DFT results

PBE predicts that hexagonal Y2O3 (P-3m1, trigonal) has a volume per atom of 13.8 Å^3/atom. Experiment gives Y2O3 (Ia-3) a volume of 14.81 Å³/atom (diffraction).
MACE-MPA-0 (machine-learned potential) predicts that Si6GeCSn4 (Pc, monoclinic) (superlattice period 2 + 2) has a volume per atom of 22.4 Å^3/atom.
PBEsol predicts that WMoP2Sb2 (Cm) has a volume per atom of 17.8 Å^3/atom.
PBE gives Cu6GaSn (P-3m1, trigonal) (superlattice period 2 + 2) a volume per atom of 13.7 Å^3/atom.